DFT results

PBEsol gives Hf3MnN [Cmcm, orthorhombic] a volume of 15.2 Å³/atom.
r²SCAN+rVV10 gives Cr substituting for vanadium in WVS4 [P-3m1, trigonal] (1 in 6) a density of states within about 0.4 eV of the Fermi level of 0.178 states/eV per atom, a spin polarisation near the Fermi level of -61.16 %, a net spin moment of the cell of 4.858 μB and a largest spin moment on one atom of 2.031 μB.
PBEsol predicts that a neutral Lu vacancy in Lu4Ru7Ge6 [Im-3m, cubic] (34-atom cell) has a density of states within about 0.4 eV of the Fermi level of 0.802 states/eV per atom.
PBEsol gives a neutral O vacancy (next to 2 Ta) in K4Ta3NbO12 [Im-3m] (40-atom cell, from the pure elements) a formation energy of 5.90 eV.
HSE06+D3(BJ) predicts that V substituting for Ta in ZrTaS2Te2 [P3m1] (1 in 4) has a density of states within about 0.4 eV of the Fermi level of 0.235 states/eV per atom, a spin polarisation near the Fermi level of -0.10 %, a net spin moment of the cell of 3.047 μB and a largest spin moment on one atom of 2.345 μB.
TASK gives the (010) surface plane of Mg3SSe2 [Cc, monoclinic] (12.4 Å film) an ionization energy of 6.47 eV.
r²SCAN+SOC predicts that the (100) surface plane of MgLaGa2Al [I-4m2, tetragonal] (4.3 Å film) has a work function of 3.54 eV.
OFR2 predicts that Sr2Pt4CuAl3 [P-4m2, tetragonal] has a density of states within about 0.4 eV of the Fermi level of 0.447 states/eV per atom.
PBEsol predicts that a neutral Si-on-Ni antisite defect (next to 8 Ni and 4 Si) in Ni5Ga2Si [I4/mmm, tetragonal] (32-atom cell, from the pure elements) has a formation energy of -0.34 eV.
In the lab, bulk RbCaF3 (Pm-3m) shows a band gap of 10.9 eV. PBEsol predicts that the (100) surface plane of RbCaF3 (rubidium calcium fluoride) [P4/mbm, tetragonal] (12.5 Å film) has a calculated band gap of 5.78 eV.
GAM predicts that the (010) surface plane of Fe3B4 [Immm, orthorhombic] (4.4 Å film) has a density of states within about 0.2 eV of the Fermi level of 0.767 states/eV per atom, a spin polarisation near the Fermi level of -68.16 % and a largest spin moment on one atom of 2.085 μB.
optB86b-vdW predicts that Ga substituting for Si (next to 5 Ni, 2 Pd and 2 Pt) in PtPd2Ni5Si4 [Pm, monoclinic] (1 in 8) has a density of states within about 0.4 eV of the Fermi level of 0.292 states/eV per atom.
vdW-DF-cx gives B substituting for Si in Cu2MnSiSe4 [I-42m, tetragonal] (1 in 4) a net spin moment of the cell of 19 μB and a largest spin moment on one atom of 4.496 μB.
HSE06 predicts that the (001) surface of Ca4FeO5 [I4/m] (9.4 Å film) has a largest spin moment on one atom of 3.645 μB.
r²SCAN predicts that F substituting for N in La3B2N4 [Immm] (1 in 16) has a lattice constant a of 3.652 Å, a lattice constant b of 6.416 Å, a lattice constant c of 11.03 Å, a mean distance from the doped site to its nearest neighbour of 2.229 Å and a change in volume per atom of 0.791 %.
r²SCAN gives Pb6Te3SeBr4 [P1] a mean electron effective mass of 0.29 m_e.
PBEsol predicts that the (311) surface of L12 Pd3Sn [Pm-3m] (7.2 Å film) has a calculated band gap of 0.00 eV.
PET-OMat-S (machine-learned potential) predicts that a neutral Tl vacancy in TlSnCl3 [R-3] (30-atom cell, from the pure elements) (remark: doubtful: it includes the strain energy of another functional's geometry) has a formation energy of 1.76 eV.
HSE06 predicts that a (110) film of TaPt5 (about 14 Å thick ({311} on the underlying cubic axes), with Ni for the outermost Pt) has a work function of 4.87 eV.
PBEsol predicts that Mo substituting for Ti (site 1 of 5) in Ti5Ga11 [P4mm] (10% Mo) has a density of states within about 0.4 eV of the Fermi level of 0.444 states/eV per atom.
optB88-vdW predicts that P substituting for B in hR24-WB3 [R-3m] (1 in 24) (remark: doubtful: it includes the strain energy of another functional's geometry) has a substitution energy of 2.67 eV.
MACE-MPA-0 (machine-learned potential) predicts that K substituting for Hf in HfNi2Si2 [I4/mmm, tetragonal] (1 in 5) has a substitution energy of 3.88 eV.
r²SCAN predicts that Co2AlSi2 [P-3m1, trigonal] has a lattice constant a of 3.891 Å and a lattice constant c of 4.588 Å.
HSE06 predicts that the (11-20) surface of LuAuSi [P-6m2] (6.4 Å film) has a calculated band gap of 0.00 eV.
optPBE-vdW predicts that the (110) surface plane of Cs5HF4 [I4/m, tetragonal] (20.1 Å film) has an ionization energy of 3.23 eV.
PBEsol predicts that the (100) surface of VAlO3 [P21/m] (19.6 Å film) (remark: not the ground state; doubtful: two programs disagree under PBEsol) has a largest spin moment on one atom of 1.611 μB.
HLE17 predicts that S substituting for O in tetragonal spinel nickel rhodite (1 in 16) has a density of states within about 0.4 eV of the Fermi level of 0.193 states/eV per atom, a spin polarisation near the Fermi level of -55.08 %, a net spin moment of the cell of 8 μB and a largest spin moment on one atom of 1.532 μB.
PBEsol gives Ge substituting for Ni in FeNi2S4 [I41/amd, tetragonal] (1 in 8) a lattice constant a of 6.585 Å, a lattice constant c of 9.313 Å, a mean distance from the doped site to its 6 nearest neighbours of 2.391 Å and a change in volume per atom of 2.459 %.
HSE06 predicts that HgGa2Se2Te2 [C2] has a calculated widest gap near the Fermi level of 1.447 eV and a calculated gap between filled and empty levels of 1.447 eV.
TM predicts that the (0001) surface of MnFe3 [P63/mmc] (9.7 Å film) (remark: doubtful) has a density of states within about 0.2 eV of the Fermi level of 0.970 states/eV per atom and a spin polarisation near the Fermi level of -63.24 %.
HISS predicts that Ir substituting for Co in CoNiCuSi [F-43m] (1 in 8) (remark: doubtful) has a net spin moment of the cell of 11.93 μB and a largest spin moment on one atom of 1.786 μB.
r²SCAN gives the (10-10) surface plane of MgYNi2Ga2 [P-3m1, trigonal] (10.8 Å film) a density of states within about 0.2 eV of the Fermi level of 0.637 states/eV per atom.